Calculated properties

MACE-MPA-0 (machine-learned potential) gives Cd3PbTe4 in P-43m a formation energy of -0.39 eV per atom.

PET-OMat-S+D3(BJ) (machine-learned potential) predicts that tetragonal digallium pentatelluride (Ga<sub>2</sub>Te<sub>5</sub>) in I4/m (+3% uniaxial strain along [100]) has an energy relative to the unstrained cell of 3.664 meV/atom and a uniaxial stress, positive in tension of 1.243 GPa.

r²SCAN+D3(BJ) gives tetragonal Sb<sub>4</sub>AlP<sub>5</sub> in I-4m2 (remark: doubtful: it includes the strain energy of another functional's geometry) a formation energy of 0.26 eV per atom.

In the lab, Fe3Sn (P63/mmc) shows a net moment of 1.7 μB/atom (at 2 K, by SQUID magnetometry, on a single crystal). r2SCAN meta-GGA gives Fe3Sn in P63/mmc (on the lattice of Fe3Ga) a net magnetic moment of 1.71 μB per atom.

HSE06+D3(BJ) predicts that triclinic C<sub>10</sub>H<sub>4</sub>Cl<sub>5</sub>NO<sub>2</sub>S in P-1 (-2% uniaxial strain along [001]) has a theoretical band gap of 3.26 eV.

DFT (PBEsol) gives tetragonal Zr<sub>3</sub>Ta<sub>3</sub>In<sub>2</sub> in I4mm (on the lattice of Ta3Nb3In2) a density of states within about 0.2 eV of the Fermi level of 0.732 states/eV per atom, a shear modulus (Hill average) of 68.85 GPa, a Young's modulus (Hill average) of 183.5 GPa, an elastic constant C11 of 310.8 GPa, an elastic constant C12 of 107.3 GPa and an elastic constant C13 of 149.1 GPa.

r2SCAN meta-GGA gives orthorhombic Hf<sub>2</sub>SnGeO<sub>8</sub> in Imm2 a volume of 11.6 Å³ per atom.

As measured, unstrained LaTaN2O (perovskite) has an optical gap of 2.0 eV (powder, 298 K, diffuse reflectance onset). MS-B86bl predicts that orthorhombic LaTaN<sub>2</sub>O in Fmmm (+1% biaxial strain in the (100) plane) has a theoretical band gap of 0.82 eV.

r²SCAN0 gives CaWSe4 in P2/c a theoretical band gap of 1.44 eV.

r²SCAN+D3(BJ)-ATM predicts that orthorhombic Ti<sub>2</sub>W<sub>10</sub>Al<sub>3</sub>Cu in Fmm2 has a theoretical band gap of 0.00 eV.

r2SCAN meta-GGA predicts that rhombohedral Nb<sub>5</sub>CN<sub>4</sub> in R-3m (at 10 GPa) has a lattice constant a of 3.105 Å, a lattice constant c of 37.89 Å, a density of 8.385 g/cm³, a mean distance to the nearest neighbour of 2.177 Å, a shortest distance from Nb to its first shell of neighbours of 2.161 Å and a longest distance from Nb to its first shell of neighbours of 2.251 Å.

PBEsol+U gives trigonal Li<sub>2</sub>NiO<sub>2</sub> in P-3m1 (spins 120° spiral) a net magnetic moment of 0.00 μB per atom.

HSE06 hybrid DFT predicts that Hf3Pt2NiAl3 in P-62m has a density of states within about 0.2 eV of the Fermi level of 0.189 states/eV per atom.

HSEsol gives La4RhZn3 in Pmm2 a volume of 25.9 Å³ per atom.

SCAN predicts that cubic trichromium silicide (Cr<sub>3</sub>Si) in Pm-3n has a density of states within about 0.2 eV of the Fermi level of 0.637 states/eV per atom.

r2SCAN meta-GGA predicts that tetragonal Sr<sub>4</sub>SbAsBr<sub>2</sub> in I-4m2 has an elastic constant C33 of 33.87 GPa, an elastic constant C44 of 14.54 GPa, a Poisson's ratio (Hill average) of 0.231, a longitudinal speed of sound in a polycrystal of 3.530 km/s, a transverse speed of sound in a polycrystal of 2.089 km/s and an elastic Debye temperature of 210.8 K.

HSE06 hybrid DFT gives monoclinic La<sub>4</sub>SnSbTe<sub>2</sub> in P2/m (on the lattice of La4SnAsTe2) a theoretical band gap of 0.00 eV.

r²SCAN+SOC gives tetragonal Sr<sub>4</sub>CaZn in P4/mmm (-2.4% biaxial strain in the (001) plane) a density of states within about 0.2 eV of the Fermi level of 1.145 states/eV per atom, an energy relative to the unstrained cell of 4.715 meV/atom and a mean in-plane stress, positive in tension of -0.753 GPa.

WC predicts that rock-salt tin monoselenide in Fm-3m (+0.75% biaxial strain in the (111) plane) has an energy relative to the unstrained cell of 0.588 meV/atom and a mean in-plane stress, positive in tension of 0.572 GPa.

HSE06 hybrid DFT predicts that Hf2FePtSb2 in I-42d (remark: doubtful) has a hole mass (harmonic mean over directions) of 1.027 m_e.

Experimentally, CaTiO3 (orthorhombic perovskite, Pnma) has a smallest direct gap of 3.5 eV (Gamma-Gamma, approximate). DFT-LDA predicts that tetragonal calcium titanate perovskite has a theoretical smallest direct gap of 2.260 eV.

vdW-DF2 gives orthorhombic Ta<sub>3</sub>FePt in Cmme a density of states within about 0.4 eV of the Fermi level of 0.886 states/eV per atom, a spin polarisation near the Fermi level of -8.56 % and a largest spin moment on one atom of 1.998 μB.

DFT (PBEsol) predicts that Hf5Mo2 in I4/mmm has a formation energy of 0.01 eV per atom.

rVV10 gives W2VSnS8 in Imm2 a density of states within about 0.4 eV of the Fermi level of 0.269 states/eV per atom, a spin polarisation near the Fermi level of 25.14 % and a largest spin moment on one atom of 1.030 μB.

DFT-LDA predicts that Y2CoPt in P4/mmm has a volume of 18.6 Å³ per atom.

MGGAC gives Hf3Zr3FeBi2 in P-62m a density of states within about 0.2 eV of the Fermi level of 0.843 states/eV per atom.

DFT (PBEsol) predicts that orthorhombic Ru<sub>4</sub>CoNi<sub>3</sub> in Imm2 (at 10 GPa) has a longest distance from Ru to its first shell of neighbours of 2.588 Å and a change in volume of -3.193 %.

PET-MAD-S 1.6 (machine-learned potential) predicts that orthorhombic Ta<sub>2</sub>Cd in Fmmm has a formation energy of 0.09 eV per atom.

r2SCAN meta-GGA gives LaGaO3 in Pm-3m a median energy of the optical transitions of 8.634 eV.

PET-MAD-S 1.6+D3(BJ) (machine-learned potential) gives ZrTe5 in Cmcm (-0.75% uniaxial strain along [001]) an energy relative to the unstrained cell of 0.286 meV/atom and a uniaxial stress, positive in tension of -0.381 GPa.

TPSS gives KLaHf2O6 in Amm2 a mean electron effective mass of 0.60 electron masses.

HISS predicts that monoclinic CaNiPt<sub>3</sub>S<sub>5</sub>O<sub>3</sub> in Cm (remark: not the ground state) has a largest spin moment on one atom of 1.615 μB.